[r2SCAN meta-GGA] HfCdCs2O4 (P2/m, monoclinic): formation energy = -2.18 eV per atom
[r2SCAN+rVV10] SnTlF3 (Cmcm, orthorhombic): magnetic moment = 0.00 μB per atom
[r2SCAN+D3] EuS3 (P-421m, tetragonal): formation energy = -1.21 eV per atom
[r2SCAN+U+rVV10] K2Co2HCl5 (Pmm2): formation energy = -1.29 eV per atom
[r2SCAN+U+V] WMnRbBr6 (Pmma, orthorhombic), element: W: mean U by linear response in r2SCAN = 2.76 eV, mean V to the ligands by linear response in r2SCAN = 0.12 eV
[r2SCAN meta-GGA] Mn3Zn2Si5N10 (Cm, monoclinic): magnetic moment = 0.00 μB per atom
[r2SCAN meta-GGA] LiSrF3 (Pm-3m): formation energy = -3.77 eV per atom
[r2SCAN meta-GGA] Bi2Ca4O7 (P2, monoclinic): calculated band gap = 2.59 eV
[LAK] Li7P5 (P-43m, cubic): magnetic moment = 0.00 μB per atom
[r2SCAN meta-GGA] NaBa4B3N6 (Im-3m): volume = 17.7 Å³ per atom; vs measured: volume 17.72 Å³/atom (diffraction)
[r2SCAN meta-GGA] Li2Mn3O7B2 (Cc, monoclinic): density = 3.57 g/cm³, energy above competing phases = 36 meV/atom, cohesive energy = 5.47 eV/atom
[DFT (PBE)] Sn5Pd10Zr3Tm2 (R-3m, rhombohedral): shear modulus = 18.9 GPa, Young's modulus = 54 GPa
[r2SCAN+U] Cs2ZnMnF6 (P4/mmm): largest atomic moment = 4.29 μB, magnetisation = 0.00 T, lead of parallel spins over the best other order = -9 meV per magnetic atom
[r2SCAN meta-GGA] TaThO4Cl (P21/m, monoclinic): volume = 16.0 Å³ per atom
[r2SCAN+rVV10] K2MoCl6 (I4/mmm): magnetic moment = 0.00 μB per atom
[DFT (PBE)] LuRuB4 (P-62m): volume = 10.2 Å³ per atom
[r2SCANh] AlBeLi2NaS4 (Pc, monoclinic): magnetic moment = 0.00 μB per atom
[HSE06 hybrid DFT] GeS2OF6 (P1, triclinic): calculated band gap = 4.36 eV
[DD-RSH-CAM with spin-orbit coupling] BeCd3S4 (I-42m, tetragonal): calculated excess of the least direct gap over the band gap by DD-RSH-CAM = 0.00 eV
[HSE06 hybrid DFT] NiLiRb2F6 (I4/mmm, tetragonal): calculated least direct gap = 3.06 eV
[r2SCAN+U] NbFe5SrO11 (P63mc, hexagonal): formation energy = -2.15 eV per atom
[r2SCAN meta-GGA] PdThAs (P63/mmc, hexagonal): magnetic moment = 0.11 μB per atom
[DFT (PBE)] Pt3LaB (Pm-3m, cubic): formation energy = -0.68 eV per atom
[LAK] ZnCa2P2 (Cmc21, orthorhombic): formation energy = -1.13 eV per atom